DFT results

Calculations on YAl4N5 in No. 36 with r2SCAN yield a volume of 11.6 Å³/atom.

With G0W0 from r2SCAN (with r2SCAN's spin-orbit coupling added), we obtain for KScTeS in R3m a calculated lowest direct G₀W₀ quasiparticle gap including SOC of 2.56 eV and a calculated G0W0+SOC direct–fundamental gap difference of 0.72 eV.

With r2SCAN+U, we obtain for SrMn(CO3)2 in No. 148 an E_f of -2.18 eV atom⁻¹.

With r2SCAN, we obtain for Pa2Sn4O9 in No. 1 a volume of 16.4 Å³/atom.

With r2SCAN+rVV10, we obtain for TaC2O6 in No. 1 a theoretical density of 4.35 g/cm3, a decomposition energy (negative if stable) of 69 meV per atom and a cohesive energy per atom of 6.50 eV atom⁻¹.

With the learned potential PET-MAD, at its own relaxed structure and not DFT's, we obtain for Ga2O3 (gallia) in No. 119 an equilibrium volume predicted by a machine-learned interatomic potential of 10.45 Å³/atom, a MLIP formation energy (MLIP-relaxed structures) of -1.939 eV atom⁻¹ and an energy relative to competing phases from a machine-learning potential at its own optimized geometries of 153 meV per atom. In the lab, Ga2O3 (C2/m) shows a volume of 10.44 Å³/atom (273 K, diffraction) and a formation enthalpy of -1089 kJ/mol (298.15 K).

Calculations on RbFeO2 in P21/c with r2SCAN+U yield a maximum local magnetic moment of 3.68 μ_B, a spontaneous magnetization of 0.00 T and an energy advantage of parallel spin alignment over the best alternative arrangement of -328 meV per magnetic atom. In the lab, RbFeO2 (Pbca) shows an ordered moment of 3.925 μB (for Fe, neutron powder diffraction).

Calculations on orthorhombic bismuth niobate with r2SCAN yield a modulus of elasticity in shear of 35 GPa and an elastic modulus of 92 GPa.

Calculations on Cr2NbO6 in Pbcn with r2SCAN+U yield an E_f of -2.51 eV atom⁻¹.

Calculations on Y2AgIn2 in No. 12 with r2SCAN yield a volume of 25.6 Å³/atom.

With r2SCANh, we obtain for PtTiO4 in No. 65 a calculated Eg of 0.98 eV.

With r2SCAN+U, we obtain for Ti3V10O16 in No. 166 a theoretical density of 4.84 g/cm3 and a decomposition energy (negative if stable) of 4 meV per atom.

With r2SCAN+rVV10, we obtain for CoScVS4 in No. 122 a volume of 18.6 Å³/atom.

With G0W0 from r2SCAN, we obtain for Rb2LiNbO4 in No. 36 a calculated smallest vertical QP gap minus fundamental QP gap (G₀W₀ without e–h interaction) of 0.04 eV.

With r2SCAN+U, we obtain for FeSi2O6 in No. 5 a theoretical density of 2.83 g/cm3 and a decomposition energy (negative if stable) of 203 meV per atom.

Calculations on SrZnO in No. 63 with r2SCAN yield a calculated Eg of 0.00 eV.

Calculations on LiSi2N3 in No. 36 with G0W0 from r2SCAN yield a calculated lowest direct G₀W₀ quasiparticle gap including SOC of 7.90 eV and a calculated G0W0+SOC direct–fundamental gap difference of 0.46 eV.

With HSE06, we obtain for Cd2NiO2(OH)2 in R-3m a volume of 10.4 Å³/atom.

Calculations on Be7C2N2 in No. 115 with r2SCAN+rVV10 yield a volume of 6.8 Å³/atom.

Calculations on ZnNi2GeO5 in No. 11 with PET-OMat, harmonic, on a structure that the potential relaxed and DFT didn't yield a frequency of the softest zone-centre optic mode with a machine-learning interatomic potential (negative when imaginary) of 67 cm^-1, a highest zone-centre mode wavenumber from an ML force field neglecting LO/TO splitting of 660 cm^-1, a MLIP-predicted frequency of the softest cell-doubling mode (negative for an unstable mode) of 33 cm^-1, an imaginary soft-mode frequency from an ML potential (most negative value, 0 if none) of 0 cm^-1, a highest phonon wavenumber calculated with a machine-learning force field of 670 cm^-1 and a ⟨ωph⟩ (ML potential) of 345 cm^-1.

Calculations on LuCuCo2O4 in No. 164 with r2SCAN+U yield an incompressibility of 137 GPa.

With r2SCAN, we obtain for Pt3HgCd2 in No. 63 (spin-paired calculation) a volume of 17.5 Å³/atom.

Calculations on NbMoMn3P5 in No. 51 with r2SCAN+rVV10 yield a magnetic moment per atom of 0.00 μB per atom.

Calculations on ZnMnSe2 in No. 31 with HSE06 yield a volume of 24.5 Å³/atom.

Calculations on Ti2TaC in No. 12 with r2SCAN yield a volume of 14.5 Å³/atom.

Calculations on ZnTi2GeS6 in No. 62 with r2SCAN+rVV10 yield a theoretical density of 3.58 g/cm3, a decomposition energy (negative if stable) of 28 meV per atom, a cohesive energy per atom of 4.54 eV atom⁻¹ and a density of states at the Fermi energy of 0.07 per eV per atom.

With HSE06, we obtain for low-temperature Ru2Ge3 a volume of 14.9 Å³/atom. Experimentally, Ru2Ge3 (Pbcn) has a volume of 15.11 Å³/atom (diffraction).

Calculations on CaY3H8 in Pm-3m with r2SCAN yield an E_f of -0.75 eV atom⁻¹.

With r2SCAN, we obtain for Mn2ZnGaGe2 in No. 99 a volume of 16.0 Å³/atom.

Calculations on LiMn3AlO8 in No. 166 with HSE06 yield a maximum local magnetic moment of 2.65 μ_B, a spontaneous magnetization of 0.00 T and an energy advantage of parallel spin alignment over the best alternative arrangement of -1 meV per magnetic atom.

With r2SCAN, we obtain for Mo2TcNi3Si3 in No. 62 (remark: the magnetic order is undecided) a magnetic moment per atom of 0.00 μB per atom.

Calculations on a (311)-oriented surface of Ba2BiNbO6 in No. 225 with r2SCAN yield a γ_surf of 0.75 J/m².